Computed values

compound  space group  case  experimental value  theory  remark  result
CrB₄  Im3̄m  -  CrB4 (Pnnm): bulk modulus 232 GPa  r2SCAN  -  bulk modulus 211 GPa
Li3Fe3OF7  Cc  -  -  HSE06  -  calculated least direct gap 3.84 eV
PtSnTe  P213  -  -  r2SCAN  -  shear modulus 61 GPa; Young's modulus 153 GPa
AlSiTe₃  P3̄1m  -  -  HSE06  -  calculated band gap 1.69 eV
Pd₅MnH₄  Cmmm  -  -  r2SCAN  -  volume 10.0 Å³/atom
InBi₃S₆  P2₁/m  -  -  rev-vdW-DF2  -  net moment 0.00 μB/atom
B20 MnGe  -  u: 6.4, double counting: fixed, bands: r2scan, kelvin: 600  MnGe (P213): band gap 0 eV (a metal, no gap)  r2SCAN+DMFT at 600 K with U = 6.4 eV and a fixed double counting, paramagnetic  -  paramagnet's gap by DMFT 0.0 eV; paramagnet's largest lasting local moment along one axis by DMFT 1.91 μB; largest instantaneous local moment along one axis by DMFT 2.66 μB
Sc7In3N2  I4/mmm  -  -  HSE06  -  calculated band gap 0.00 eV
cubic perovskite CsCaBr3  Pm-3m  -  -  AFQMC on cohesion (against r2SCAN+rVV10)  -  correction by AFQMC to the cohesive energy -0.09 eV per atom
Ag2HgSiTeS3  Cm  (001) surface  -  r2SCAN+rVV10  may be polar  surface energy 0.92 J/m2
TiYB₄  P6/mmm  -  -  r2SCAN  -  volume 10.2 Å³/atom
Cu2BeSnS4  I-42m  (001) surface  -  r2SCAN  -  ionization energy 4.85 eV
(010)-oriented Ti₃Ba₄O₁₀ surface  Fmm2  -  -  r2SCAN+rVV10  -  surface energy 0.57 J/m2
InRh₃  Pm3̄m  -  -  r2SCAN  -  net moment 0.00 μB/atom
Sr5Cr3F19  P1  -  -  r2SCAN  the magnetic order is undecided  net moment 0.33 μB/atom
chalcopyrite BeSiAs₂  -  -  -  r2SCAN  -  energy of formation -0.30 eV/atom
GaPt₆Nb  P4/mmm  -  -  r2SCAN  -  shear modulus 89 GPa; Young's modulus 240 GPa
BaCo₂As₂O₈  R3̄  -  volume 13.08 Å³/atom (293 K, diffraction)  r2SCAN  -  volume 13.1 Å³/atom
ThLi₂N₂  P3̄m1  -  -  HSE06  -  calculated least direct gap 3.46 eV
RuCr₄V₅  R3̄m  -  -  r2SCAN  -  energy of formation -0.12 eV/atom
ecandrewsite (TiZnO₃)  -  -  -  derived from the RPA on formation and cohesion (on r2SCAN's orbitals)  -  formation energy per O atom by the RPA -4.37 eV
CdI2-type ZrSe₂  -  -  -  G0W0@HSE06 with spin-orbit coupling  -  inversion energy by G0W0 (negative if inverted) 2.05 eV; margin of the class by G0W0 2.05 eV
Nb3Al2  P4/mbm  (110) surface  -  r2SCAN  -  surface energy 2.56 J/m2
(111)-oriented Fe₃Cr surface  Pm3̄m  -  -  r2SCAN  -  work function 4.97 eV
(101̄)-oriented BiTlP₂S₆ surface  P2₁  -  -  r2SCAN+rVV10  -  surface energy 0.25 J/m2
AlCaSiO₄F  C2/c  -  -  diffusion Monte Carlo on cohesion (with LDA's fixed nodes)  -  cohesive energy by diffusion Monte Carlo 6.24 eV per atom
wurtzite MgSe  -  -  MgSe (Fm-3m): bulk modulus 62.8 GPa (powder, energy-dispersive X-ray diffraction under pressure)  r2SCAN  -  bulk modulus 50 GPa
TaBaO₃  Pm3̄m  -  -  r2SCAN  -  volume 13.7 Å³/atom
pyrochlore V₂Lu₂O₇  -  bands: r2scan, kelvin: 300  -  r2SCAN+DMFT on the frontier bands at 300 K  -  instantaneous local moment along one axis by DMFT on the frontier bands 1 μB
VW3  Fm-3m  -  -  r2SCAN+Gutzwiller  -  mass enhancement by the Gutzwiller approximation 1.03; electronic heat capacity coefficient γ by the Gutzwiller approximation, per formula unit 3.9 mJ/(mol K²); root-mean-square local moment along one axis by the Gutzwiller approximation, on the most magnetic site 1.70 μB
(116)-oriented chalcopyrite CdGeP₂ surface  I4̄2d  -  -  r2SCAN  -  surface energy 0.78 J/m2
BePt₂Fe  P4/mmm  -  -  r2SCAN  -  density 14.96 g/cm³; energy above competing phases -2 meV/atom; cohesive energy 5.53 eV/atom; states at Fermi level 0.34 per eV per atom